With vdW-DF-cx, we obtain for a free-standing 2D crystal of magnesium iodide (+0.8% in-plane uniaxial strain perpendicular to the shortest lattice vector) an E_strain of 0.328 meV per atom and a 2D uniaxial stress σ (positive in tension) of 0.258 N/m.
With DFT-LDA, we obtain for niobium monohydride (space group I4/mmm) ((001) biaxial strain, ε∥ = +1.5%, ε⊥ = 0) an average DOS within approximately ±0.2 eV of the Fermi level of 0.521 states/eV per atom and an average vF of 4.836 10⁵ m/s.
Calculations on BaPb2Sn3O9 (space group P4/mmm) (+1.5% uniaxial strain along [110]) with DFT (PBEsol) yield an E_strain of 1.953 meV per atom and an axial stress under uniaxial loading (tensile positive) of 3.250 GPa.
With DFT (PBE), we obtain for HfAlC2 (space group P4/mmm) a V/N of 11.5 Å³ per atom.
Calculations on Sr3ZrTiRuO9 (space group P3m1) (-2.4% uniaxial strain parallel to [0001]) with MACE-MPA-0 (machine-learned potential) yield a V/N of 13.1 Å³ per atom.
As measured, unstrained Sc2O3 (Ia-3) has a band gap of 6.0 eV (approximate). With DFT (PBEsol), we obtain for scandia (space group Ia-3) (constrained to the Lu2O3 lattice) (remark: doubtful) a calculated minimum direct band gap of 3.700 eV.
Experimentally, CoFe (Pm-3m) has a volume of 11.66 Å³/atom (diffraction). Calculations on CoFe (space group Fd-3m) with DFT (PBE) yield a V/N of 11.4 Å³ per atom.
Calculations on NaMgVF6 (space group P-31c) with r2SCAN meta-GGA yield a highest spin magnetic moment among all atomic sites of 1.850 μ_B.
With r2SCAN meta-GGA, we obtain for Sc3AlN4 (space group Cmmm) (+2% uniaxial strain along [001]) an E_strain of 5.108 meV per atom and an axial stress under uniaxial loading (tensile positive) of 7.559 GPa.
Calculations on Fe2Ni (space group P-3m1) with DFT (PBE) yield a V/N of 11.5 Å³ per atom.
Calculations on PtPdSi2 (space group Pmn2_1) (uniaxially strained by -3% along [100], zero transverse strain) with DFT (PBEsol) yield an average DOS within approximately ±0.2 eV of the Fermi level of 0.231 states/eV per atom, an E_strain of 10.42 meV per atom and an axial stress under uniaxial loading (tensile positive) of -7.675 GPa.
Calculations on SnReS4 (space group P-6m2) with DFT-LDA yield an average DOS within approximately ±0.2 eV of the Fermi level of 0.384 states/eV per atom.
Calculations on Li3PS2Se2 (space group Fmm2) (-1.5% uniaxial strain parallel to [001]) with rSCAN yield an electron effective mass m* of 0.62 m0.
Calculations on W2Mo2GeSi7 (space group P4mm) with WC yield an average DOS within approximately ±0.4 eV of the Fermi level of 0.130 states/eV per atom.
Calculations on TaV (space group Cmmm) with DFT (PBE) yield an average DOS within approximately ±0.2 eV of the Fermi level of 1.714 states/eV per atom and an average vF of 3.879 10⁵ m/s.
Calculations on Ga2PAs (space group P3m1) with GFN1-xTB (tight binding) yield a lowest ω_opt(Γ) (< 0 if imaginary) of 59.11 1/cm.
Calculations on NaBBr4 (space group Cmcm) with HSE06@PBE yield a calculated E_gap of 5.49 eV.
Calculations on YScAl2N4 (space group Pmm2) (-2.25% biaxial strain in the (100) plane) with PBE0 yield a calculated E_gap of 2.61 eV.
In experiments on unstrained ScNbO4 (monoclinic wolframite-type, P2/c), the band gap is 4.8 eV (powder, UV-vis diffuse reflectance). Calculations on scandium niobate (space group Cmmm) (+1.5% uniaxial strain parallel to [100]) with DFT (PBE) yield a calculated E_gap of 2.06 eV.
With DFT (PBE), we obtain for MgGaSe2I (space group P2/m) a calculated E_gap of 0.36 eV.
With DFT (PBE), we obtain for MnPtSb (space group F-43m) (remark: without LO-TO splitting) a highest-frequency Γ mode without LO–TO splitting of 164 1/cm.
Calculations on ScGaAl2N4 (space group P3m1) with DFT (PBE) yield an elastic stiffness coefficient c13 of 100.9 GPa, an elastic stiffness coefficient c33 of 299.4 GPa, an elastic stiffness coefficient c44 of 61.77 GPa, an isotropic Poisson ratio (VRH) of 0.293, a longitudinal acoustic velocity (polycrystalline average) of 8.405 km/s and a shear sound speed (polycrystalline) of 4.548 km/s.
With DFT (PBE), we obtain for a free-standing 2D crystal of AuAlSe2 (+1.5% in-plane biaxial strain) an average nearest-neighbor distance of 2.454 Å, a vertical distance between the top and bottom atoms of 3.204 Å, a minimum first-shell distance around Au of 2.567 Å and a longest Au bond length in the first coordination shell of 2.679 Å.
With DFT (PBE), we obtain for Cs2PbO3 (space group Cmc2_1) (uniaxially strained by +2% along [001], zero transverse strain) an average nearest-neighbor distance of 2.446 Å, a minimum first-shell distance around O of 2.063 Å and a longest O bond length in the first coordination shell of 2.239 Å.
With PET-OMat-S (machine-learned potential), we obtain for In3BP4 (space group P-43m) (remark: without LO-TO splitting) a highest-frequency Γ mode without LO–TO splitting of 535 1/cm.
Calculations on In4Se3S (space group P3m1) (+2% biaxial strain in the (0001) plane, other dimensions held) with HSE06 hybrid DFT yield a calculated E_gap of 0.87 eV.
Calculations on elpasolite Cs2NaYF6 (space group Fm-3m) with DFT (PBE) yield a bulk elastic modulus of 31 GPa.
With DFT (PBEsol), we obtain for Sr2HfZrO6 (space group Pmm2) a lattice constant a of 4.105 Å, a length of lattice vector b of 8.216 Å, a length of lattice vector c of 4.144 Å, a crystal density of 6.427 g/cm³, an average nearest-neighbor distance of 2.166 Å and a minimum first-shell distance around O of 2.011 Å.
Calculations on Si3C2Ge (space group P3m1) with DFT (PBEsol) yield an average DOS within approximately ±0.4 eV of the Fermi level of 0.141 states/eV per atom.
With PW91, we obtain for InB2N3 (space group P3m1) (-3.6% uniaxial strain parallel to [0001]) an electron effective mass m* of 0.46 m0.
With AM05, we obtain for Nb2AsP (space group Imm2) ((001)-plane biaxial strain: +1%) an E_strain of 3.429 meV per atom and an average in-plane normal stress (+ tensile, − compressive) of 3.503 GPa.
Calculations on Pb2SbNbO6 (space group Pmm2) with r2SCAN+rVV10 yield a calculated minimum direct band gap of 1.301 eV.